Simulation summary

| Compound | Space group | Case | Functional | Result | measured |
|---|---|---|---|---|---|
| SrHfNi2Sb2 | #160 | [1-100] axis strained uniaxially by -2% | PBEsol | lattice constant a 4.262 Å; lattice constant c 24.09 Å; density 8.148 g/cm³; mean distance to the nearest neighbour 2.577 Å; shortest distance from Ni to its first shell of neighbours 2.387 Å; longest distance from Ni to its first shell of neighbours 2.656 Å | - |
| aluminium oxide (Al2O3) | #148 | - | PBEsol | lattice constant a 4.832 Å; lattice constant c 13.49 Å; density 3.724 g/cm³; mean distance to the nearest neighbour 1.861 Å; shortest distance from O to its first shell of neighbours 1.845 Å; longest distance from O to its first shell of neighbours 2.017 Å | Al2O3 (phase not stated): density 3.98 g/cm³ |
| HfTaN2 | P-6m2 | - | PBE | lattice constant a 3.047 Å; lattice constant c 5.582 Å; density 14.34 g/cm³; mean distance to the nearest neighbour 2.229 Å | - |
| PdSn | Pnma | -1% biaxial strain in the (100) plane | r²SCAN | lattice constant a 6.236 Å; lattice constant b 3.879 Å; lattice constant c 6.410 Å; density 9.645 g/cm³; mean distance to the nearest neighbour 2.669 Å; shortest distance from Pd to its first shell of neighbours 2.669 Å | PdSn (Pnma): a = 6.13, b = 3.87, c = 6.32 Å (diffraction, on the paper's own axes) |
| CoRuSi2 | #99 | - | PBE | lattice constant a 3.081 Å; lattice constant c 5.212 Å; density 7.256 g/cm³; mean distance to the nearest neighbour 2.335 Å; shortest distance from Ru to its first shell of neighbours 2.418 Å; longest distance from Ru to its first shell of neighbours 3.081 Å | - |
| NaCuVO4 | #95 | - | PBE+U | lattice constant a 6.288 Å; lattice constant c 7.951 Å | - |
| cadmium(II) iodide (CdI2) | - | isolated sheet | PBEsol | lattice constant a 4.224 Å; mean distance to the nearest neighbour 2.976 Å; height between the outermost atoms 3.411 Å; shortest distance from Cd to its first shell of neighbours 2.976 Å; longest distance from Cd to its first shell of neighbours 2.976 Å | - |
| TaNb3As2P2 | Cm | +1.5% biaxial strain in the (010) plane | PBEsol | lattice constant a 12.11 Å; lattice constant b 3.329 Å; lattice constant c 6.856 Å; density 8.408 g/cm³; mean distance to the nearest neighbour 2.555 Å; shortest distance from Nb to its first shell of neighbours 2.535 Å | - |
| PbNdZnTaO6 | #216 | - | PBE | lattice constant a 8.066 Å; density 8.780 g/cm³; mean distance to the nearest neighbour 2.162 Å; shortest distance from O to its first shell of neighbours 1.980 Å; longest distance from O to its first shell of neighbours 2.053 Å | - |
| SrNiGeO4 | #62 | - | PBE+U | lattice constant a 11.86 Å; lattice constant b 6.666 Å; lattice constant c 5.055 Å | - |
| Mg2PbP2 | #115 | - | PBE | lattice constant a 3.773 Å; lattice constant c 7.836 Å; density 4.729 g/cm³; mean distance to the nearest neighbour 2.716 Å | - |
| Sc3Ga2AlN6 | #8 | 16 GPa | r²SCAN | lattice constant a 10.93 Å; lattice constant b 3.306 Å; lattice constant c 7.509 Å; density 4.730 g/cm³; mean distance to the nearest neighbour 1.927 Å; shortest distance from N to its first shell of neighbours 1.806 Å | - |
| BaPbNb2O6 | P4mm | +1% biaxial strain in the (001) plane | PBEsol | lattice constant a 5.811 Å; lattice constant c 4.034 Å; density 7.636 g/cm³; mean distance to the nearest neighbour 2.177 Å; shortest distance from Nb to its first shell of neighbours 2.007 Å; longest distance from Nb to its first shell of neighbours 2.055 Å | - |
| δ-CsPbI3 | Pnma | - | PBEsol | lattice constant a 10.43 Å; lattice constant b 4.763 Å; lattice constant c 17.64 Å; density 5.462 g/cm³; mean distance to the nearest neighbour 3.294 Å; shortest distance from Pb to another atom 3.079 Å | a = 8.864, b = 12.484, c = 8.578 Å (295 K, diffraction, on the paper's own axes) |
| ZrRh | #221 | - | PBE | lattice constant a 3.294 Å; density 9.020 g/cm³; mean distance to the nearest neighbour 2.853 Å | a = 3.295 Å (diffraction) |
| Mn4SiGe3 | R3 | - | PBE | lattice constant a 6.685 Å; lattice constant c 8.090 Å; density 7.410 g/cm³; mean distance to the nearest neighbour 2.393 Å; shortest distance from Ge to its first shell of neighbours 2.410 Å; longest distance from Ge to its first shell of neighbours 2.940 Å | - |
| β-Bi2Pd | - | - | rev-vdW-DF2 | lattice constant a 3.402 Å; lattice constant c 12.86 Å; density 11.70 g/cm³; mean distance to the nearest neighbour 2.981 Å | a = 3.362, c = 12.983 Å (diffraction), density 11.87 g/cm³ (β, X-ray density) |
| RuAl2 | #139 | (001) biaxial strain, ε = +0.5% | PBEsol | lattice constant a 3.143 Å; lattice constant c 8.395 Å; density 6.210 g/cm³; mean distance to the nearest neighbour 2.595 Å; shortest distance from Ru to its first shell of neighbours 2.595 Å; longest distance from Ru to its first shell of neighbours 3.143 Å | unstrained RuAl2 (Fddd): density 6.206 g/cm³ (X-ray) |
| Pb2HfTiO6 | #99 | (110) biaxial strain, ε = +1.6% | PBEsol | lattice constant a 5.646 Å; lattice constant c 4.254 Å; density 9.024 g/cm³; mean distance to the nearest neighbour 2.044 Å; shortest distance from Pb to its first shell of neighbours 2.522 Å; longest distance from Pb to its first shell of neighbours 2.879 Å | - |
| Be12V | #139 | - | PBEsol | lattice constant a 7.219 Å; lattice constant c 4.147 Å; density 2.445 g/cm³; mean distance to the nearest neighbour 2.149 Å; shortest distance from V to its first shell of neighbours 2.518 Å; longest distance from V to its first shell of neighbours 2.755 Å | a = 7.278, c = 4.212 Å, density 2.35 g/cm³ |
| HfZrSe2Te2 | - | sheet | PBE | lattice constant a 3.877 Å; lattice constant b 6.715 Å; mean distance to the nearest neighbour 2.753 Å; height between the outermost atoms 3.363 Å | - |
| yttrium orthoniobate (YNbO4) | #14 | (100) biaxial strain, ε = -1% | PBEsol | lattice constant a 5.852 Å; lattice constant b 4.906 Å; lattice constant c 5.706 Å; density 5.314 g/cm³; mean distance to the nearest neighbour 2.001 Å; shortest distance from Nb to its first shell of neighbours 1.937 Å | unstrained YNbO4 (β-fergusonite, C2/c): density 5.57 g/cm³ (calculated from cell) |
| Cu3TeS3Cl | #160 | (11-20) biaxial strain, ε = -0.5% | PBE | lattice constant a 7.421 Å; lattice constant c 10.27 Å; density 4.556 g/cm³; mean distance to the nearest neighbour 2.327 Å; shortest distance from Cu to its first shell of neighbours 2.282 Å; longest distance from Cu to its first shell of neighbours 2.472 Å | unstrained Cu3TeS3Cl (R3m): a = 7.35, c = 10.387 Å (diffraction) |
| Sn5SbAs6 | #8 | (100) biaxial strain, ε = +0.5% | PBE | lattice constant a 7.285 Å; lattice constant b 12.11 Å; lattice constant c 7.909 Å; density 6.124 g/cm³; mean distance to the nearest neighbour 2.708 Å; shortest distance from Sb to its first shell of neighbours 2.689 Å | - |
| wolframite-type scandium orthotantalate | #13 | (001) biaxial strain, ε = -4.5% | PBEsol | lattice constant a 4.582 Å; lattice constant b 5.415 Å; lattice constant c 5.287 Å; density 7.347 g/cm³; mean distance to the nearest neighbour 1.935 Å; shortest distance from Sc to its first shell of neighbours 2.036 Å | - |
| Hf2CSi | #166 | - | PBE | lattice constant a 3.296 Å; lattice constant c 19.93 Å; density 10.55 g/cm³; mean distance to the nearest neighbour 2.414 Å; shortest distance from Si to its first shell of neighbours 2.802 Å; longest distance from Si to its first shell of neighbours 2.802 Å | - |
| titanium(II) selenide (TiSe) | #62 | - | PBEsol | lattice constant a 6.400 Å; lattice constant b 3.412 Å; lattice constant c 6.178 Å; density 6.244 g/cm³; mean distance to the nearest neighbour 2.513 Å | a = 6.462, b = 3.494, c = 6.222 Å (X-ray diffraction, on the paper's own axes) |
| ordered GaSe0.125S0.875 | #156 | - | PBE+D3(BJ) | lattice constant a 3.610 Å; lattice constant c 30.96 Å; density 4.092 g/cm³; mean distance to the nearest neighbour 2.358 Å; shortest distance from Ga to its first shell of neighbours 2.347 Å; longest distance from Ga to its first shell of neighbours 2.448 Å | - |
| ordered Ba0.5Sr0.5F2 | #129 | (001) biaxial strain, ε = +1% | PBEsol | lattice constant a 4.238 Å; lattice constant c 11.88 Å; density 4.686 g/cm³; mean distance to the nearest neighbour 2.573 Å; shortest distance from Sr to its first shell of neighbours 2.539 Å; longest distance from Sr to its first shell of neighbours 2.544 Å | - |
| Co2Pt3Ni | #12 | - | PBEsol | lattice constant a 13.71 Å; lattice constant b 2.667 Å; lattice constant c 4.496 Å; density 16.16 g/cm³; mean distance to the nearest neighbour 2.582 Å; β of the conventional cell 107.8 ° | - |
| NbRh3 | #221 | - | PBEsol | lattice constant a 3.845 Å; density 11.73 g/cm³; mean distance to the nearest neighbour 2.719 Å | a = 3.857 Å (diffraction) |
| GaBN2 | #160 | 10 GPa | r²SCAN | lattice constant a 2.852 Å; lattice constant c 14.17 Å; density 5.415 g/cm³; mean distance to the nearest neighbour 1.634 Å; shortest distance from B to its first shell of neighbours 1.484 Å; longest distance from B to its first shell of neighbours 1.484 Å | - |